Calculated properties

When ordered Rb₀.₅K₂.₅P (space group No. 156) (ε_biax = +0.75% in the (0001) plane) is calculated with HSE06, the strain component in the direction normal to (0001) is -0.259 %.

We ran LDA on CdGa₂Se₃Te (space group No. 1) and found that its conduction-band effective mass is 0.12 m₀.

We ran PBEsol on MgSi (space group No. 63) and found that its resistivity ρ at 300 K is 15.6 micro-ohm cm.

As measured, unstrained CuGaC4N4 (P-43m) has a = 5.729 Å (X-ray powder diffraction). We ran r2SCAN on CuGaC4N4 (space group P-43m) (+1.5% uniaxial strain along [111]) and found that its unit-cell parameter a is 5.813 Å, its ρ is 2.007 g/cc, its mean nearest-neighbor separation is 1.311 Å, its minimum distance from Cu to its nearest neighbors is 1.924 Å, its first-shell Cu bond distance (max.) is 1.929 Å and its mean transverse strain ε_trans is -0.704 %.

When YSc₂InN₄ (space group No. 119) (ε_biax = -1.6% in the (001) plane) is calculated with r2SCAN, the calculated E_gap is 1.15 eV.

When Ti₄Ta₄CrMo (space group No. 2) is calculated with PBEsol, the lowest zone-center optical phonon frequency (negative if imaginary) is 91.44 cm^-1.

We ran rigid-ion Morse (force field) on BaSr₂Zn₃O₆ (space group No. 5) (P = 3 GPa) and found that its mean atomic volume is 15.3 Å^3/atom.

We ran r2SCAN on IrIn₆ (space group No. 123) (P = 3 GPa) (remark: doubtful) and found that its near-Fermi-level density of states (DOS, window half-width ≈ 0.2 eV) is 0.448 states/eV per atom.

When Ca3Ru2Au (space group P4/mmm) is calculated with rMS-RPBEl, the near-Fermi-level density of states (DOS, window half-width ≈ 0.2 eV) is 0.578 states/eV per atom, the spin polarization near EF is 5.48 % and the maximum local spin moment is 0.965 μB.

We ran PET-OMAD-S (machine-learned potential) on Ti₂Rh (space group No. 139) and found that its Hill shear modulus is 71.07 GPa, its Hill-averaged Young's modulus is 185.1 GPa, its elastic stiffness c11 is 231.7 GPa, its elastic stiffness c12 is 133.0 GPa, its elastic stiffness c13 is 113.7 GPa and its elastic stiffness c33 is 222.0 GPa.

When CsTlBa2Br6 (space group R3) is calculated with PET-OMat-S (machine-learned potential) (remark: without LO-TO splitting), the highest-frequency Γ mode without LO–TO splitting is 128 cm^-1.

As measured, CoPt (P4/mmm) has an ordered moment of 1.7 μB (for Co, on a powder). We ran BLYP on L10 CoPt (space group No. 123) (uniaxial strain ε = -1.2% along [110]) and found that its near-Fermi-level density of states (DOS, window half-width ≈ 0.2 eV) is 1.098 states/eV per atom, its average Fermi velocity is 3.922 10⁵ m/s, its spin polarization near EF is -65.20 % and its maximum local spin moment is 1.941 μB.

We ran PBEsol on Na₂La₄Ta₂S₁₁O (space group No. 1) (P = 3 GPa) and found that its lowest zone-center optical phonon frequency (negative if imaginary) is 44.63 cm^-1, its average electronic part of the relative permittivity is 8.793 and its directionally averaged long-wavelength refractive index is 2.965.

When MgHg2Zn2Te5 (space group Imm2) is calculated with LDA, the conduction-band effective mass is 0.05 m₀.

When ZnGa₂SeS₃ (space group No. 8) is calculated with PBEsol, the mean atomic volume is 21.1 Å^3/atom.

We ran LDA on Ta₂NbPt (space group No. 225) and found that its elastic stiffness c44 is 108.4 GPa, its isotropic Poisson ratio (VRH) is 0.335, its polycrystalline P-wave velocity is 4.741 km s⁻¹, its transverse sound velocity vt of the polycrystalline aggregate is 2.361 km s⁻¹ and its Debye temperature (elastic) is 309.7 K.

When Co₅Ti (space group No. 38) is calculated with PET-OMat-S (machine-learned potential), the mean atomic volume is 11.4 Å^3/atom.

When BaScAl (space group No. 139) is calculated with PET-OMAD-S (machine-learned potential) (remark: without LO-TO splitting), the highest-frequency Γ mode without LO–TO splitting is 247 cm^-1.

When TiIr2Ga (space group Fm-3m) (on the lattice of MnIr2Ga) is calculated with PBEsol (remark: without LO-TO splitting), the highest-frequency Γ mode without LO–TO splitting is 258 cm^-1.

We ran HSE06 on CsGeSbCl6 (space group P312) (on the lattice of CsGeSbBr6) and found that its calculated minimum direct band gap is 3.616 eV.

We ran r2SCAN on Mg₃RuGa₃Ge₂ (space group No. 189) and found that its ρ is 5.667 g/cc, its mean nearest-neighbor separation is 2.653 Å, its unit-cell parameter a is 7.264 Å, its unit-cell parameter c is 3.389 Å and its mean distance between the ruthenium site and the 9 closest atoms is 2.611 Å.

When MoCoRh5Al (space group Pmmm) is calculated with PET-OMat-S (machine-learned potential), the mean atomic volume is 13.7 Å^3/atom.

When B1 RaS is calculated with HSE06, the calculated minimum direct band gap is 3.370 eV.

We ran r2SCAN on K₂Ca₂BiAs (space group No. 99) (ε_biax = +0.75% in the (001) plane) and found that its calculated minimum direct band gap is 1.553 eV.